First-principles data

CaGaGe (space group #194) was studied in WC (remark: doubtful: it includes the strain energy of another functional's geometry), where its formation energy from the elements equals -0.6 eV atom⁻¹.

Sb2Zn3 (space group #12) was studied in r²SCAN, where its average volume per atom equals 25 Å3/atom.

Within r²SCAN, B6Bi3PSb2 (space group #156) (+0.8% uniaxial strain along [1-100]) is found to have a ⟨ε⊥⟩ of -0.136 %.

Within SOGGA, Cd3Hg2S3Se2 (space group #160) (remark: doubtful: it includes the strain energy of another functional's geometry) is found to have a formation energy from the elements of -0.4 eV atom⁻¹.

Within LDA, C18H8N4Te2 (space group #12) (at 1 GPa) is found to have an average DOS within approximately ±0.4 eV of the Fermi level of 0.167 states/eV per atom.

Within GGA-PBEsol, Co4FeSn5 (space group #123) (remark: doubtful: two programs disagree under PBEsol) is found to have a largest atomic spin magnetic moment of 1.155 μB.

Al4BrClI2S4 (space group #1) was studied in B3LYP, where its theoretical lowest direct band-gap energy E_dir equals 3.273 eV.

Within MACE-MPA-0 (machine-learned potential), Co4Ni2Pd (space group #160) is found to have a G_Hill of 96.57 GPa, a VRH Young's modulus of 248.9 GPa, an elastic stiffness coefficient c11 of 345.2 GPa, an elastic stiffness coefficient c12 of 140.0 GPa, an elastic stiffness coefficient c13 of 106.0 GPa and an elastic stiffness coefficient c33 of 371.7 GPa.

Br2CuFeI2 (space group #1) was studied in mTASK, where its largest atomic spin magnetic moment equals 3.946 μB.

Within r2SCAN+D3(BJ), C16H11N3 (space group #2) is found to have an average volume per atom of 10 Å3/atom. In the lab, it shows a volume of 9.89 Å³/atom (293 K, diffraction).

Ag3NO4 (space group P-43m) was studied in GGA-PBEsol, where its average volume per atom equals 13 Å3/atom.

Ba2CoAgN2 (space group Pmmm) was studied in MACE-MPA-0 (machine-learned potential), where its average volume per atom equals 21 Å3/atom.

Within DD-r2SCANH, CTe2 (space group #136) is found to have a theoretical Eg of 2.2 eV.

Within vdW-DF, Ca2Al2Se3Te2 (space group P-3m1) is found to have a formation energy from the elements of -1.4 eV atom⁻¹.

Within mBEEF, Mn2CoGe (space group F-43m) (at 4 GPa) (remark: doubtful: the run may have ended in a false, metastable or unconverged electronic or spin state) is found to have a magnetization M of 2.0 μ_B/atom. Experiment gives Mn2CoGe (F-43m) at ambient pressure a saturation moment per atom of 0.7475 μB (polycrystal, 5 K, SQUID).

Within WC, Al3Fe2Mn (space group #123) is found to have an average DOS within approximately ±0.2 eV of the Fermi level of 0.976 states/eV per atom, a spin polarisation of the electronic states near the Fermi level of -66.89 %, a largest atomic spin magnetic moment of 2.045 μB, a magnetocrystalline anisotropy energy (positive for an easy axis) of 0.068 meV atom⁻¹, an E_MCA/V (easy axis positive) of 0.915 MJ/m³ and an orbital magnetic moment μL of the most magnetic species of 0.054 μB.